First-principles data

WCoB [Pnma] by r²SCAN+rVV10 → V/N 10.0 A^3/atom [experiment: volume 10.20 Å³/atom (diffraction)]
Sc2Ti3Ge3(10-11) surface [P6_3/mcm, No. 193] by r²SCAN → vacuum work function 3.63 eV
Ba3Sr6In2As6Te3 [Aem2, No. 39] by HSE → computed bandgap energy 1.51 eV
Ta2NbC2Sb [P63/mmc] by r²SCAN → net magnetization 0.00 μ_B/atom
ThB2O5 [P3_121, No. 152] by r²SCAN → net magnetization 0.00 μ_B/atom
TiTaVCo3Sn2Bi(010) surface [Cm, No. 8], nonmagnetic calculation by r²SCAN → surface energy σ 2.02 J/m²
NiPt2Bi3 [P6_3/mmc, No. 194] by r²SCAN → net magnetization 0.00 μ_B/atom
KSbP2S6 [P2_1, No. 4] by r²SCAN → heat of formation -0.58 eV/atom
Rb3GdSc2O6 [P6_322, No. 182] by PBEsol ΔSCF, scaled to measurement → estimated position of the lowest-energy 4f–5d absorption of trivalent cerium 2.09 eV
Ca4Fe14O25 [R32, No. 155] by r²SCAN+U → net magnetization 0.47 μ_B/atom
Mg3In4(131) surface [Cmmm, No. 65] by r²SCAN+rVV10 → surface energy σ 0.70 J/m²
Ru2ZrAl [Fm-3m] by r²SCAN → net magnetization 0.00 μ_B/atom
VReSi4 [C2/m] by r²SCAN → heat of formation -0.43 eV/atom
CaNiSi2O6 clinopyroxene(110) surface by r²SCAN → molecular H2 adsorption energy (DFT, r2SCAN) -0.14 eV
YHfZrO5Cl [P2_1/c, No. 14] by r²SCAN+rVV10 → V/N 13.5 A^3/atom
MgInAlS4 [P4122] by r²SCAN+rVV10 → V/N 20.4 A^3/atom
Bi16Ge2Si10O47(O2) [P1, No. 1] by HSE → heat of formation -1.90 eV/atom
Ag2AuSb [Cmcm, No. 63] by r²SCAN → heat of formation 0.04 eV/atom
Lu7Pt16Cu8Be [I4/mmm, No. 139] by r²SCAN → V/N 15.6 A^3/atom
ThGe(10-10) surface [P6_3/mmc, No. 194] by r²SCAN → surface energy σ 0.81 J/m²
ordered Ga0.5Al0.5Sb0.5As0.5 [I2_12_12_1, No. 24] by the study of doping limits (r²SCAN+rVV10, against HSE06's band edges) → p-type doping limit relative to the valence band maximum -0.55 eV, depth of the n-type pinning level below the bottom of the conduction band -0.25 eV
Ni2Pd6Au3ZnAl6 [Cm, No. 8] by r²SCAN → volumetric mass density 10.17 g/cm^3, energy above the convex hull of competing phases 26 meV atom⁻¹, cohesive energy Ec 4.38 eV/atom, N(EF) 0.37 per eV per atom
SmPt4In [F-43m, No. 216] by r²SCAN → bulk elastic modulus 174 GPa
skutterudite Rh2Ge3Se3(0001) surface by r²SCAN+rVV10 → surface energy σ 1.13 J/m²